DFT results

compound; space group; system; functional; remark; result; measured
FePt4; I4/m; -; TM; -; magnetization M 0.8 μB per atom; -
BaLiIn3; I-4m2; at the lattice parameters of BaZnIn3; r2SCAN meta-GGA; -; lowest q = 0 optical phonon frequency ν_opt (minus sign if imaginary) 49.52 cm^-1; -
SrAsH; P21/m; -; DFT (PBEsol); -; lowest q = 0 optical phonon frequency ν_opt (minus sign if imaginary) 60.08 cm^-1; -
ZrPtAl; P-62m; -; SOGGA; -; formation energy from the elements -1.0 eV/atom; -
ZrAuCu2; Pmm2; -; WC; -; V/N 15 Å³ per atom; -
HfSe3; P2_1/m; [100]–[010] shear strain: +1.5%; HSE06+D3(BJ); -; lowest q = 0 optical phonon frequency ν_opt (minus sign if imaginary) 51.59 cm^-1; -
Sc2RuPt; P4/mmm; -; PET-OMat-S (machine-learned potential); -; "Hill-averaged shear modulus GH 59.04 GPa; Young's modulus E in the Hill approximation 155.1 GPa; elastic stiffness coefficient c11 222.0 GPa; elastic stiffness coefficient c12 99.41 GPa; elastic stiffness coefficient c13 93.73 GPa; elastic stiffness coefficient c33 227.3 GPa"; -
K2Cd2OSe2; C2/m; -; DFT (PBEsol); -; calculated band gap 1.3 eV; -
Li3BN2; P4_2/mnm; -; DD-RSH-CAM; -; calculated band gap 5.8 eV; -
ordered ScZn2Al0.5Ga1.5; C222; at the lattice parameters of Y2Zn4AlGa3; PET-OMat-S (machine-learned potential); without LO-TO splitting; maximum zone-center phonon frequency (no LO-TO splitting) 286 cm^-1; -
CaCdO2; R-3m; -; PBEsol on HSE06 bands+SOC; -; "direction-averaged μe at 300 K 198.8 cm²/(V s); μn (⊥ c, T = 300 K) 195.6 cm²/(V s); mobility of electrons parallel to the c axis at T = 300 K 205.3 cm²/(V s)"; -
CoPdAg2In; P3m1; -; DFT (PBEsol); -; formation energy from the elements 0.2 eV/atom; -
NbPd2Al; P4/mmm; -; HSE06 hybrid DFT; -; "N(E) within ~0.2 eV of EF 0.485 states/eV per atom; mean Fermi speed 5.627 10⁵ m/s; Hill-averaged shear modulus GH 73.02 GPa; Young's modulus E in the Hill approximation 194.1 GPa; elastic stiffness coefficient c11 273.3 GPa; elastic stiffness coefficient c12 121.0 GPa"; -
Ta2O5; Pmmn; -2% biaxial strain in the (001) plane; HSE06 hybrid DFT; -; calculated Eg^dir 4.838 eV; unstrained Ta2O5 (Amm2): band gap = 4.0 eV (powder, diffuse reflectance)
ordered Ga0.25In0.75As; P-3m1; -; WC; doubtful; N(E) within ~0.2 eV of EF 0.428 states/eV per atom; -
ordered Hf0.5Ti0.5Fe2; F-43m; -; r2SCAN meta-GGA; doubtful; "N(E) within ~0.2 eV of EF 0.558 states/eV per atom; spin polarization near EF -2.92 %; highest spin moment of any atom 2.495 Bohr magnetons"; -